First-principles data

hcp Al (P63/mmc) was studied in DFT (PBE), where its average volume per atom equals 16.7 Å3/atom. When Al (Fm-3m) is measured, the volume is 16.41 Å³/atom (diffraction).